Relaxed structures from a DFT study of K on Zr's site in PbZrO3 (Pbam)

They can include metastable forms and reference structures, such as a clean host or a free molecule. Learned potentials proposed many of the starting structures, and made any amorphous part.

A periodic cell (KO96Pb32Zr31, charge -1), relaxed in r2SCAN:
160
Lattice="0 11.8259 -8.2202 0 -11.8259 -8.2202 -11.8314 0 -8.2202" pbc="T T T"
O -11.652 0.252 -22.422
O -10.591 -1.746 -20.561
Pb -10.517 1.44 -20.416
O -10.092 3.873 -20.346
O -5.888 0.02 -18.819
O -11.795 -5.851 -18.747
O -8.901 -0.014 -18.593
Zr -10.302 -1.509 -18.468
Zr -7.464 1.446 -18.481
Zr -10.418 4.453 -18.459
O -9.043 -3.083 -18.424
O -6.041 -2.867 -18.209
O -5.776 2.842 -18.236
O -11.688 2.845 -18.125
O -8.756 2.972 -18.022
O -9.975 -6.897 -16.637
Pb -7.746 -7.326 -16.547
Pb -7.153 -1.528 -16.493
Pb -4.722 1.467 -16.477
Pb -7.666 4.364 -16.458
O -7.739 -4.723 -16.447
O -10.685 -1.257 -16.436
O -4.771 -1.115 -16.426
O -7.047 1.072 -16.418
Pb -10.609 1.554 -16.432
O -10.033 4.855 -16.398
O -7.681 7.119 -16.423
Pb -10.072 7.432 -16.449
Pb -10.254 -4.618 -16.27
O -3.209 -3.134 -14.653
O -11.702 2.9 -14.674
O -8.717 3.036 -14.705
O -8.446 -8.595 -14.58
O -0.259 -2.766 -14.635
O -6.191 -2.727 -14.633
O -5.71 2.832 -14.61
O -9.154 8.634 -14.556
O -9.412 -9.708 -14.507
K -10.929 -7.661 -14.457
O -2.615 3.131 -14.531
Zr -4.515 -7.4 -14.392
Zr -7.342 -4.468 -14.38
O -9.167 -3.143 -14.443
Zr -4.449 -1.523 -14.396
Zr -10.328 -1.447 -14.399
Zr -7.449 1.455 -14.381
Zr -4.458 4.434 -14.383
Zr -10.402 4.455 -14.39
Zr -7.329 7.357 -14.398
Zr -10.311 10.363 -14.381
O -5.83 -5.842 -14.314
O -11.623 -5.308 -14.304
O -8.841 -0.045 -14.264
Zr -1.61 1.307 -14.343
O -5.83 5.949 -14.253
O -2.988 -0.056 -14.226
O -11.774 5.98 -14.199
O -8.6 11.437 -14.192
O -11.764 0.133 -14.064
O -2.92 -5.948 -14.016
O -5.89 0.02 -13.968
O -8.802 5.872 -13.985
O -2.921 5.928 -13.992
O -8.783 -5.839 -13.916
Pb -10.213 -4.565 -12.621
Pb -7.878 -7.383 -12.432
Pb -1.821 -7.385 -12.359
O -1.663 -4.032 -12.35
Pb -7.108 -1.533 -12.389
O -1.19 1.879 -12.373
O -10.128 4.022 -12.383
Pb -10.028 7.393 -12.368
Pb -4.181 7.363 -12.355
O -7.456 7.763 -12.354
Pb -7.152 10.3 -12.428
Pb -4.788 -10.356 -12.325
O -7.323 -10.07 -12.309
O -4.289 -7.715 -12.324
Pb -4.182 -4.456 -12.345
O -7.265 -4.052 -12.323
O -4.636 -1.888 -12.333
O -10.61 -1.733 -12.331
Pb -4.807 1.438 -12.3
Pb -10.689 1.482 -12.316
O -7.279 1.805 -12.33
O -4.267 4.117 -12.326
Pb -7.684 4.47 -12.338
O -4.499 9.981 -12.323
Pb -1.171 -1.623 -12.182
Pb -1.863 4.392 -12.225
O -8.81 5.89 -10.784
O -5.936 -0.01 -10.676
O -8.821 -5.959 -10.565
O -2.929 -5.932 -10.642
O -3.011 5.963 -10.632
O -2.988 0.02 -10.474
O -0.021 0.011 -10.529
O -8.931 0.025 -10.356
O -11.791 0.085 -10.404
O -5.941 5.9 -10.404
O -0.057 5.877 -10.448
O -2.983 -11.793 -10.309
Zr -1.56 -10.355 -10.276
Zr -4.531 -7.382 -10.296
O -5.818 -5.829 -10.313
Zr -7.366 -4.463 -10.322
Zr -1.442 -4.474 -10.285
Zr -10.306 -1.548 -10.329
Zr -4.424 -1.472 -10.275
Zr -7.467 1.456 -10.283
Zr -1.52 1.451 -10.299
Zr -4.536 4.446 -10.266
Zr -10.425 4.457 -10.344
Zr -7.38 7.408 -10.283
Zr -1.441 7.371 -10.293
Zr -4.392 10.354 -10.291
O -0.276 -2.761 -10.185
O -11.689 2.885 -10.169
O -3.17 -3.09 -10.065
O -5.724 2.788 -10.07
O -2.728 3.149 -10.141
O -2.798 -8.714 -10.042
O -8.968 -3.029 -10.023
O -8.702 3.069 -10.045
O -0.166 8.977 -9.972
O -6.057 -2.846 -9.944
O -3.089 8.791 -9.923
Pb -10.589 1.269 -8.532
Pb -1.806 -7.535 -8.297
Pb -4.249 -4.397 -8.326
Pb -7.214 -1.583 -8.255
Pb -1.282 -1.449 -8.264
Pb -4.186 7.419 -8.266
Pb -1.215 10.223 -8.287
O -4.085 -7.093 -8.215
O -1.749 -4.716 -8.249
O -10.591 -1.193 -8.224
O -4.739 -1.073 -8.223
O -7.092 1.121 -8.214
O -1.295 1.151 -8.229
Pb -4.711 1.517 -8.218
Pb -1.73 4.354 -8.23
O -4.14 4.696 -8.229
O -1.757 7.044 -8.223
O -1.18 -10.331 -8.145
O -3.255 -3.096 -6.47
O -6.177 -2.748 -6.369
O -2.776 3.099 -6.371
O -0.423 -2.552 -6.283
O -5.698 2.764 -6.336
Zr -1.532 -4.379 -6.188
Zr -4.408 -1.457 -6.181
Zr -7.434 1.359 -6.158
Zr -1.541 1.477 -6.175
Zr -1.44 7.369 -6.175
O -2.895 -0.063 -6.018
O -5.845 0.032 -5.728
Pb -1.25 -1.494 -4.28
O -1.702 -3.977 -4.092
O -1.352 1.779 -4.095

A periodic cell (KO96Pb32Zr31, charge +1), relaxed in r2SCAN:
160
Lattice="0 11.8259 -8.2202 0 -11.8259 -8.2202 -11.8314 0 -8.2202" pbc="T T T"
O -11.54 2.297 -22.754
O -9.005 0.089 -22.588
Pb -10.583 1.661 -20.757
O -10.483 -1.788 -20.553
O -10.153 3.908 -20.398
O -11.756 -5.883 -18.769
O -5.794 0.044 -18.826
O -8.746 -0.087 -18.558
Zr -10.272 -1.449 -18.51
Zr -7.43 1.503 -18.521
Zr -10.453 4.477 -18.496
O -9.078 -3.144 -18.309
O -6.148 -2.75 -18.347
O -11.701 2.877 -18.174
O -5.769 2.857 -18.188
O -8.686 3.092 -18.165
O -9.904 -6.871 -16.699
O -7.652 -4.713 -16.471
Pb -10.091 -4.438 -16.508
Pb -7.116 -1.475 -16.524
O -4.662 -1.186 -16.481
O -1.236 1.039 -16.516
Pb -10.547 1.536 -16.522
O -7.696 6.959 -16.484
Pb -10.526 -10.338 -16.371
Pb -7.748 -7.469 -16.428
O -10.584 -1.077 -16.424
O -7.085 1.106 -16.433
Pb -4.713 1.556 -16.44
Pb -7.572 4.329 -16.438
O -10.005 4.797 -16.448
Pb -10.067 7.393 -16.414
Pb -1.217 -1.469 -16.223
O -8.631 3.093 -14.654
O -2.719 3.097 -14.685
O -8.97 8.763 -14.686
O -8.517 -8.726 -14.622
O -9.068 -3.072 -14.567
O -3.1 -3.099 -14.576
O -6.077 -2.807 -14.643
O -11.525 2.656 -14.573
O -5.684 2.825 -14.627
K -10.898 -7.173 -14.477
Zr -4.486 -7.389 -14.413
Zr -7.27 -4.43 -14.444
Zr -10.351 -1.52 -14.445
Zr -4.391 -1.481 -14.393
Zr -7.471 1.423 -14.395
Zr -1.556 1.433 -14.41
Zr -10.378 4.406 -14.426
Zr -4.429 4.439 -14.38
Zr -7.312 7.365 -14.427
Zr -10.292 10.306 -14.363
O -5.924 -5.938 -14.288
O -0.251 -0.37 -14.189
O -3.037 -0.001 -14.208
O -9.024 0.074 -14.18
O -5.838 5.923 -14.237
O -2.964 -5.938 -14.035
O -5.947 -0.032 -14.041
O -8.874 5.921 -14.037
O -2.807 5.944 -13.956
O -8.866 -5.711 -13.927
O -11.764 -5.106 -13.274
Pb -7.922 -7.501 -12.64
Pb -9.89 -4.402 -12.55
Pb -4.735 -10.342 -12.473
Pb -1.772 -7.361 -12.39
Pb -10.563 1.513 -12.398
Pb -4.733 1.462 -12.363
O -7.247 1.8 -12.363
O -10.115 4.042 -12.395
Pb -7.679 4.427 -12.404
O -7.432 7.79 -12.387
O -4.663 9.935 -12.363
O -7.271 -10.072 -12.346
O -4.275 -7.733 -12.344
Pb -4.045 -4.398 -12.329
O -1.626 -4.129 -12.327
O -7.543 -3.96 -12.335
O -10.453 -2.269 -12.296
O -4.592 -1.87 -12.328
Pb -7.089 -1.449 -12.348
Pb -1.19 -1.392 -12.281
O -1.324 1.675 -12.333
O -4.215 4.074 -12.349
Pb -1.756 4.508 -12.264
Pb -10.038 7.337 -12.328
Pb -4.311 7.363 -12.278
Pb -7.069 10.331 -12.239
O -9.172 -5.598 -10.829
O -11.732 -0.053 -10.811
O -8.796 5.916 -10.823
O -2.905 5.975 -10.834
O -5.907 -0.023 -10.675
O -2.906 -5.979 -10.552
O -0.045 -0.079 -10.511
O -8.858 -0.024 -10.502
O -5.791 6.008 -10.493
O -5.944 -5.914 -10.405
O -2.989 0.046 -10.413
Zr -4.542 -7.373 -10.333
Zr -7.333 -4.432 -10.297
Zr -4.37 -1.456 -10.285
Zr -7.436 1.459 -10.312
Zr -1.49 1.466 -10.281
Zr -10.387 4.421 -10.336
Zr -4.478 4.422 -10.295
O -0.145 5.876 -10.323
Zr -7.337 7.366 -10.321
Zr -4.359 10.336 -10.314
Zr -1.373 -4.47 -10.25
Zr -10.205 -1.507 -10.199
Zr -1.48 7.417 -10.229
O -11.671 2.8 -10.077
O -5.694 2.821 -10.136
O -8.678 3.061 -10.094
O -2.716 3.151 -10.074
O -0.26 9.102 -10.14
O -2.849 -8.867 -10.029
O -3.102 -3.097 -10.03
O -6.054 -2.872 -9.982
O -0.119 -2.874 -10
O -3.286 8.617 -9.993
O -8.927 -2.993 -9.874
Pb -1.836 -7.434 -8.353
Pb -4.186 -4.382 -8.263
Pb -1.238 -1.508 -8.35
O -7.051 1.178 -8.262
Pb -4.663 1.482 -8.267
O -4.101 4.765 -8.255
O -4.111 -7.068 -8.234
O -1.616 -4.818 -8.164
Pb -7.123 -1.567 -8.234
O -10.647 -1.141 -8.243
O -4.707 -1.069 -8.242
O -1.16 1.121 -8.165
Pb -1.687 4.372 -8.25
O -1.791 7.068 -8.241
Pb -4.204 7.439 -8.16
O -3.123 -3.031 -6.555
O -6.025 -2.897 -6.564
O -0.172 -2.768 -6.62
O -0.019 8.783 -6.473
O -2.716 3.081 -6.382
O -5.609 2.718 -6.33
Zr -4.391 -1.466 -6.183
Zr -7.43 1.406 -6.211
Zr -1.394 7.341 -6.156
Zr -1.476 -4.248 -6.123
Zr -1.546 1.452 -6.14
O -3.017 0.04 -5.959
O -0.051 5.779 -6.009
O -5.942 -0.061 -5.815
O -0.165 -0.283 -5.433
O -1.839 -3.383 -4.096
O -1.306 1.889 -4.122
Pb -1.059 -1.45 -3.772
O -2.625 -0.34 -2.558
Zr -1.475 1.512 -2.092

A periodic cell (KO96Pb32Zr31, charge +3), relaxed in r2SCAN:
160
Lattice="0 11.8259 -8.2202 0 -11.8259 -8.2202 -11.8314 0 -8.2202" pbc="T T T"
O -11.497 2.048 -22.709
O -9.287 0.268 -22.114
Pb -10.787 1.427 -20.823
O -10.547 -1.941 -20.529
O -10.152 3.408 -20.326
O -11.507 0.239 -19.145
O -5.862 0.036 -18.855
O -11.737 -5.728 -18.823
Zr -10.444 -7.37 -18.562
O -8.733 -0.09 -18.649
Zr -10.18 -1.482 -18.474
Zr -7.436 1.512 -18.489
Zr -10.426 4.408 -18.496
O -9.111 -3.168 -18.355
O -6.168 -2.756 -18.354
O -11.716 -8.939 -18.307
O -5.757 2.862 -18.22
O -11.789 2.904 -18.066
O -8.7 3.074 -18.071
O -9.961 -6.86 -16.683
Pb -10.567 -10.382 -16.515
Pb -7.765 -7.474 -16.451
O -7.686 -4.708 -16.471
Pb -7.134 -1.493 -16.481
O -10.618 -1.215 -16.466
O -4.776 -1.163 -16.455
O -10.069 4.801 -16.493
O -7.69 6.97 -16.513
Pb -10.111 7.406 -16.471
Pb -10.106 -4.522 -16.427
O -7.09 1.092 -16.432
O -1.198 1.117 -16.442
Pb -4.708 1.507 -16.423
Pb -10.571 1.583 -16.439
Pb -7.608 4.345 -16.362
O -11.683 2.844 -14.761
O -3.107 -3.052 -14.744
O -8.74 3.044 -14.679
O -2.759 3.065 -14.692
O -8.922 8.89 -14.719
O -8.486 -8.693 -14.596
O -6.15 -2.772 -14.606
O -5.723 2.839 -14.622
Zr -7.267 -4.468 -14.465
O -9.141 -3.149 -14.532
Zr -10.37 -1.474 -14.451
Zr -7.506 -10.405 -14.365
K -10.812 -7.374 -14.4
Zr -4.473 -7.413 -14.393
Zr -4.419 -1.513 -14.383
Zr -7.482 1.43 -14.395
Zr -1.667 1.392 -14.404
Zr -10.431 4.466 -14.428
Zr -4.468 4.466 -14.38
Zr -7.339 7.368 -14.407
Zr -10.355 10.226 -14.36
O -5.84 5.961 -14.324
O -5.88 -5.919 -14.195
O -8.883 -0.053 -14.167
O -3.122 0.03 -14.219
O -8.872 5.931 -14.122
O -2.786 5.86 -14.095
O -5.939 0.002 -14.017
O -2.95 -5.871 -13.919
O -8.799 -5.786 -13.926
O -11.728 0.069 -13.915
O -0.413 -0.406 -13.711
O -11.566 -5.113 -13.582
Pb -7.834 -7.517 -12.64
Pb -9.839 -4.361 -12.62
Pb -4.767 -10.322 -12.399
Pb -1.771 -7.427 -12.378
O -1.612 -3.66 -12.368
Pb -7.163 -1.439 -12.401
Pb -4.796 1.467 -12.41
O -10.187 4.117 -12.414
O -7.413 7.774 -12.398
O -7.219 -10.037 -12.319
O -4.255 -7.759 -12.315
Pb -4.224 -4.499 -12.278
O -7.567 -3.938 -12.34
O -10.408 -2.224 -12.272
O -4.602 -1.9 -12.347
Pb -10.604 1.448 -12.29
O -7.24 1.796 -12.347
O -1.297 1.9 -12.349
O -4.25 4.118 -12.342
Pb -7.737 4.404 -12.339
Pb -1.833 4.514 -12.261
Pb -10.127 7.277 -12.286
Pb -4.189 7.477 -12.27
O -4.581 9.965 -12.349
Pb -7.077 10.334 -12.173
Pb -1.055 -1.55 -12.032
O -9.165 -5.701 -10.926
O -2.516 -0.379 -10.769
O -8.818 5.923 -10.816
O -2.863 -5.887 -10.688
O -11.759 0.001 -10.688
O -5.805 0.043 -10.595
O -2.938 5.851 -10.587
O -5.886 -5.851 -10.475
O -8.867 -0.048 -10.495
O -0.085 5.836 -10.437
O -5.887 5.944 -10.431
Zr -1.524 -10.355 -10.292
Zr -4.527 -7.385 -10.298
Zr -7.363 -4.437 -10.3
Zr -4.375 -1.513 -10.327
Zr -7.465 1.457 -10.297
Zr -1.486 1.532 -10.302
Zr -4.536 4.436 -10.268
Zr -7.34 7.36 -10.338
Zr -1.419 7.37 -10.285
Zr -4.374 10.394 -10.273
Zr -1.471 -4.434 -10.201
O -0.347 -2.531 -10.199
Zr -10.322 -1.513 -10.246
O -8.716 3.086 -10.155
O -2.855 2.948 -10.056
O -2.796 -8.752 -10.004
O -3.19 -3.166 -10.002
O -6.052 -2.867 -9.997
O -5.792 2.841 -10.035
O -3.187 8.711 -9.977
O -0.138 8.95 -9.891
O -8.942 -2.977 -9.846
Pb -1.837 -7.47 -8.273
Pb -7.191 -1.612 -8.302
O -4.538 -1.099 -8.284
O -1.208 0.974 -8.273
Pb -1.712 4.418 -8.275
Pb -4.174 7.438 -8.26
O -4.11 -7.036 -8.25
O -1.464 -4.652 -8.195
Pb -1.454 -1.5 -8.166
O -10.64 -0.996 -8.151
O -7.202 1.161 -8.205
Pb -4.787 1.537 -8.236
O -4.155 4.715 -8.211
O -1.795 7.021 -8.212
Pb -1.276 10.249 -8.216
Pb -4.35 -4.339 -8.141
O -6.001 -2.916 -6.655
O -0.044 8.863 -6.567
O -3.178 -3.097 -6.412
O -2.734 3.097 -6.375
O -0.379 -2.54 -6.289
O -5.682 2.753 -6.305
Zr -4.436 -1.451 -6.207
Zr -1.503 1.478 -6.184
Zr -1.46 7.394 -6.191
Zr -1.452 -4.327 -6.086
O -2.869 -0.088 -6.011
O -0.07 5.883 -5.98
O -5.968 -0.06 -5.865
Pb -1.328 -1.378 -4.203
O -1.364 1.803 -4.131
O -1.846 -3.94 -4.03
O -2.89 -0.055 -2.211

A periodic cell (KO96Pb32Zr31, charge -2, atomic moments summing to 0.8 μB), relaxed in r2SCAN:
160
Lattice="0 11.8259 -8.2202 0 -11.8259 -8.2202 -11.8314 0 -8.2202" pbc="T T T"
O -11.513 2.206 -22.704
O -9.018 0.135 -22.51
Pb -10.598 1.589 -20.712
O -10.518 -1.756 -20.553
O -10.126 3.87 -20.398
O -5.887 0.062 -18.898
O -11.732 -5.817 -18.769
O -11.829 5.949 -18.753
O -8.775 -0.074 -18.588
Zr -10.286 -1.445 -18.503
Zr -7.447 1.508 -18.477
Zr -10.411 4.443 -18.448
O -9.122 -3.165 -18.329
O -6.173 -2.727 -18.311
O -11.708 -8.898 -18.223
O -11.715 2.879 -18.171
O -5.784 2.883 -18.202
O -8.773 2.999 -18.052
O -9.822 -6.761 -16.754
Pb -7.659 -7.379 -16.476
O -7.686 -4.708 -16.461
Pb -10.062 -4.412 -16.487
O -4.745 -1.094 -16.456
O -1.219 1.116 -16.466
Pb -10.611 1.528 -16.452
Pb -7.625 4.416 -16.458
O -7.67 7.051 -16.456
Pb -10.589 -10.394 -16.446
Pb -7.134 -1.509 -16.447
O -10.616 -1.197 -16.427
O -7.058 1.104 -16.436
Pb -4.664 1.538 -16.449
O -10.042 4.853 -16.434
Pb -10.082 7.496 -16.413
O -3.062 -3.019 -14.652
O -6.021 -2.854 -14.729
O -11.619 2.828 -14.678
O -8.645 3.126 -14.671
O -2.716 3.114 -14.667
O -8.989 8.816 -14.697
O -8.429 -8.642 -14.613
K -10.724 -7.361 -14.61
O -5.672 2.784 -14.625
O -9.002 -3.048 -14.549
Zr -4.505 -7.373 -14.4
Zr -10.294 -1.475 -14.377
Zr -4.41 -1.475 -14.373
Zr -1.563 1.434 -14.383
Zr -7.443 1.47 -14.405
Zr -10.404 4.456 -14.407
Zr -4.459 4.459 -14.364
Zr -7.326 7.394 -14.404
Zr -10.322 10.345 -14.366
O -5.986 -5.986 -14.284
Zr -7.316 -4.399 -14.343
O -5.924 5.893 -14.295
O -0.318 -0.41 -14.179
O -8.931 0.073 -14.229
O -3.101 0.058 -14.236
O -3.002 -5.881 -14.026
O -5.986 -0.056 -14
O -11.815 0.063 -14.018
O -2.964 5.938 -13.958
O -8.892 5.974 -14.032
O -8.83 -5.771 -13.836
Pb -8.01 -7.487 -12.671
Pb -4.717 -10.33 -12.414
Pb -1.78 -7.365 -12.409
Pb -10.281 -4.559 -12.416
Pb -10.619 1.412 -12.373
Pb -4.749 1.504 -12.365
O -7.239 1.826 -12.355
O -10.138 4.062 -12.396
Pb -7.684 4.452 -12.409
Pb -1.611 4.697 -12.387
O -7.436 7.816 -12.368
O -7.336 -9.867 -12.32
O -4.277 -7.72 -12.328
Pb -4.14 -4.422 -12.252
O -1.623 -4.058 -12.34
O -7.21 -3.988 -12.319
O -4.607 -1.871 -12.322
O -10.516 -1.755 -12.324
Pb -7.126 -1.426 -12.306
O -1.33 1.659 -12.321
O -4.367 4.058 -12.346
Pb -10.059 7.358 -12.287
Pb -4.161 7.458 -12.286
O -4.605 9.992 -12.325
Pb -1.226 -1.413 -12.228
Pb -7.088 10.334 -12.202
O -8.778 5.944 -10.872
O -8.809 -5.974 -10.711
O -5.934 -0.026 -10.671
O -2.888 5.871 -10.723
O -2.89 -5.947 -10.602
O -11.782 0.076 -10.643
O -0.056 -0.073 -10.462
O -8.855 0.003 -10.459
O -2.984 0.013 -10.396
O -5.844 5.972 -10.394
Zr -1.505 -10.345 -10.289
Zr -4.509 -7.373 -10.302
O -5.797 -5.805 -10.349
Zr -7.357 -4.462 -10.337
Zr -1.397 -4.448 -10.273
Zr -10.299 -1.47 -10.291
Zr -4.404 -1.454 -10.263
Zr -7.447 1.487 -10.3
Zr -1.528 1.493 -10.289
Zr -10.386 4.439 -10.349
Zr -4.458 4.44 -10.318
Zr -7.32 7.375 -10.308
Zr -1.449 7.454 -10.258
Zr -4.37 10.407 -10.272
O -3.161 -3.107 -10.06
O -0.177 -2.826 -10.05
O -5.702 2.805 -10.09
O -8.677 3.099 -10.107
O -0.152 9.003 -10.053
O -2.816 -8.758 -9.99
O -8.971 -3.017 -9.985
O -2.818 3.053 -9.979
O -3.231 8.704 -9.985
O -6.058 -2.848 -9.904
Pb -1.817 -7.447 -8.318
Pb -4.262 -4.379 -8.28
Pb -7.188 -1.604 -8.267
Pb -1.181 -1.446 -8.316
Pb -4.632 1.544 -8.291
O -4.112 -7.034 -8.222
O -1.699 -4.741 -8.202
O -10.644 -1.073 -8.23
O -4.718 -1.042 -8.217
O -1.232 1.135 -8.2
O -7.081 1.185 -8.241
Pb -1.738 4.391 -8.233
O -4.137 4.767 -8.228
O -1.797 7.03 -8.234
Pb -4.19 7.439 -8.165
Pb -1.208 10.363 -8.043
O -6.072 -2.827 -6.516
O -0.005 8.783 -6.544
O -3.225 -3.047 -6.41
O -2.703 3.165 -6.374
O -0.242 -2.702 -6.314
O -5.589 2.712 -6.334
Zr -1.514 -4.307 -6.163
Zr -4.43 -1.433 -6.178
Zr -7.417 1.427 -6.228
Zr -1.527 1.482 -6.165
Zr -1.421 7.377 -6.157
O -3.017 0.071 -5.963
O -0.077 5.823 -5.977
O -5.971 -0.007 -5.711
O -0.166 -5.558 -5.43
Pb -1.186 -1.422 -4.131
O -1.327 1.88 -4.115
O -1.826 -3.87 -4.042
O -2.928 -0.004 -2.255

A periodic cell (KO96Pb32Zr31, atomic moments summing to 0.9 μB), relaxed in r2SCAN:
160
Lattice="0 11.8259 -8.2202 0 -11.8259 -8.2202 -11.8314 0 -8.2202" pbc="T T T"
O -11.639 0.261 -22.396
O -10.587 -1.756 -20.563
Pb -10.578 1.393 -20.415
O -10.111 3.854 -20.345
O -5.894 0.012 -18.825
O -11.801 0.064 -18.797
O -11.8 -5.852 -18.746
Zr -10.43 -7.367 -18.561
O -8.904 -0.022 -18.625
Zr -10.307 -1.524 -18.471
Zr -7.477 1.44 -18.492
Zr -10.437 4.437 -18.455
O -9.034 -3.08 -18.411
O -5.772 2.828 -18.259
O -6.042 -2.877 -18.211
O -11.709 2.855 -18.11
O -8.761 2.97 -18.032
Pb -7.75 -7.284 -16.578
O -9.983 -6.896 -16.627
Pb -7.154 -1.523 -16.492
Pb -4.731 1.459 -16.48
Pb -7.671 4.358 -16.461
O -7.748 -4.762 -16.446
O -10.697 -1.252 -16.444
O -4.776 -1.117 -16.428
O -7.056 1.075 -16.427
Pb -10.616 1.538 -16.434
O -10.03 4.862 -16.405
O -7.691 7.102 -16.428
Pb -10.085 7.421 -16.439
Pb -10.274 -4.618 -16.274
O -3.21 -3.135 -14.655
O -11.711 2.897 -14.686
O -8.723 3.034 -14.701
O -9.434 -9.69 -14.556
O -8.499 -8.638 -14.594
O -0.264 -2.762 -14.629
O -6.194 -2.736 -14.641
O -5.712 2.822 -14.605
O -9.155 8.628 -14.558
O -9.172 -3.156 -14.455
O -2.615 3.124 -14.535
K -10.969 -7.652 -14.448
Zr -4.527 -7.409 -14.393
Zr -7.347 -4.471 -14.372
Zr -10.328 -1.451 -14.406
Zr -4.451 -1.526 -14.399
Zr -7.453 1.452 -14.386
Zr -10.406 4.447 -14.393
Zr -4.465 4.429 -14.382
Zr -7.329 7.351 -14.402
Zr -10.309 10.353 -14.381
O -5.838 -5.848 -14.311
O -11.62 -5.299 -14.306
O -8.838 -0.053 -14.274
Zr -1.615 1.309 -14.342
O -5.838 5.939 -14.256
O -2.988 -0.059 -14.23
O -11.771 5.982 -14.2
O -8.595 11.434 -14.184
O -11.751 0.137 -14.075
O -2.919 -5.958 -14.022
O -5.896 0.014 -13.972
O -8.808 5.868 -13.983
O -2.921 5.92 -13.999
O -8.783 -5.854 -13.896
Pb -10.22 -4.559 -12.619
Pb -7.912 -7.365 -12.391
Pb -1.825 -7.379 -12.367
O -1.667 -4.033 -12.353
Pb -7.111 -1.53 -12.394
O -1.184 1.888 -12.372
O -10.144 4.016 -12.382
Pb -10.039 7.377 -12.386
Pb -4.181 7.362 -12.352
O -7.454 7.752 -12.353
Pb -7.15 10.278 -12.404
Pb -4.784 -10.344 -12.297
O -7.319 -10.068 -12.321
O -4.289 -7.723 -12.326
Pb -4.195 -4.459 -12.347
O -7.267 -4.05 -12.324
O -4.641 -1.892 -12.335
O -10.601 -1.718 -12.331
Pb -4.817 1.437 -12.312
Pb -10.679 1.469 -12.332
O -7.287 1.794 -12.329
O -4.273 4.116 -12.324
Pb -7.691 4.462 -12.34
O -4.497 9.966 -12.323
Pb -1.182 -1.641 -12.211
Pb -1.875 4.395 -12.224
O -8.814 5.88 -10.776
O -5.936 -0.012 -10.671
O -8.802 -5.986 -10.598
O -2.927 -5.938 -10.642
O -3.017 5.962 -10.623
O -2.965 -0.002 -10.478
O -0.047 5.886 -10.459
O -11.769 0.101 -10.376
O -5.97 5.872 -10.37
O -2.98 -11.797 -10.309
Zr -1.567 -10.353 -10.284
Zr -4.534 -7.385 -10.299
O -5.826 -5.84 -10.334
Zr -7.365 -4.461 -10.321
Zr -1.447 -4.471 -10.287
Zr -10.306 -1.562 -10.329
Zr -4.423 -1.473 -10.277
O -8.937 0.024 -10.332
Zr -7.468 1.453 -10.276
Zr -1.536 1.455 -10.293
Zr -4.541 4.44 -10.263
Zr -7.388 7.407 -10.286
Zr -1.442 7.371 -10.293
Zr -4.393 10.351 -10.291
O -0.29 -2.739 -10.195
O -3.177 -3.1 -10.066
O -5.731 2.783 -10.063
O -11.681 2.872 -10.141
O -2.737 3.138 -10.142
O -2.796 -8.721 -10.039
O -8.973 -3.043 -10.025
O -8.702 3.071 -10.033
O -0.168 8.982 -9.975
O -6.055 -2.857 -9.942
O -3.09 8.791 -9.92
Pb -10.617 1.246 -8.575
Pb -1.812 -7.519 -8.301
O -1.742 -4.715 -8.251
Pb -4.256 -4.398 -8.329
Pb -7.207 -1.589 -8.26
Pb -4.19 7.416 -8.267
Pb -1.23 10.215 -8.288
O -4.092 -7.102 -8.218
Pb -1.308 -1.462 -8.244
O -10.596 -1.18 -8.219
O -4.737 -1.078 -8.224
O -7.093 1.115 -8.206
O -1.29 1.124 -8.236
Pb -4.709 1.521 -8.221
Pb -1.739 4.359 -8.215
O -4.147 4.685 -8.227
O -1.752 7.045 -8.226
O -1.163 -10.357 -8.141
O -3.253 -3.102 -6.482
O -6.174 -2.758 -6.374
O -2.785 3.083 -6.373
O -0.427 -2.55 -6.275
O -5.709 2.759 -6.34
Zr -1.539 -4.386 -6.188
Zr -4.407 -1.466 -6.182
Zr -1.541 1.471 -6.177
Zr -1.446 7.365 -6.18
Zr -7.401 1.312 -6.15
O -2.875 -0.09 -6.021
O -5.834 0.029 -5.729
Pb -1.255 -1.499 -4.289
O -1.717 -3.974 -4.093
O -1.341 1.764 -4.094
